Band gap, by material and method

Na2IrO3 (C2/m). Calculations give 1.84 eV with PBE0, 0.00 eV with DFT-PBE, 0.00 eV with DFT (LDA), 0.94 eV with HSEsol and 0.00 eV with hybrid DFT (HSE06). In the lab it is 0.42 eV (Mott gap, approximate) and 0.34 eV (monoclinic layered honeycomb, single crystal, 130 K, angle-integrated photoemission with in-situ potassium deposition).

CsGdZnTe3 (Cmcm). Calculations give 1.77 eV with DFT (r2SCAN), 2.05 eV with HSEsol, 0.95 eV with DFT-PBE, 0.93 eV with DFT-PBEsol and 2.11 eV with hybrid DFT (HSE06). Experiment gives 2.12 eV (orthorhombic, approximate).

CeIrSi3 (I4mm). Calculations give 0.00 eV with DFT-PBEsol, 0.00 eV with PBEsol+U, 0.00 eV with DFT-PBE, 0.00 eV with DFT (r2SCAN) and 0.00 eV with PBEsol+U+SOC. Measurements give 0 eV (a metal, no gap).

CdI2 (P-3m1). Calculations give 2.43 eV with DFT-PBE. Measurements give 3.48 eV (an indirect gap, at 77 K, by optical absorption, on a single crystal).

La3Tl (Pm-3m). Calculations give 0.00 eV with hybrid DFT (HSE06), 0.00 eV with DFT-PBE, 0.00 eV with DFT (LDA), 0.00 eV with rev-vdW-DF2 and 0.00 eV with DFT-PBEsol. Measurements give 0 eV (L1_2, AuCu3 type, a metal, no gap).

6H-CaAlSi (P63/mmc). Calculations give 0.00 eV with DFT-PBEsol and 0.00 eV with DFT (r2SCAN). Experiment gives 0 eV (a metal, no gap).

Li2SrMn2N2 (I41/amd). Calculations give 0.00 eV with DFT (r2SCAN). Measurements give 0 eV (tetragonal, Li4SrN2-type, metallic, no gap).

filled skutterudite YbOs4Sb12. Calculations give 0.00 eV with DFT (r2SCAN). Measurements give 0 eV (filled skutterudite, a metal, no gap).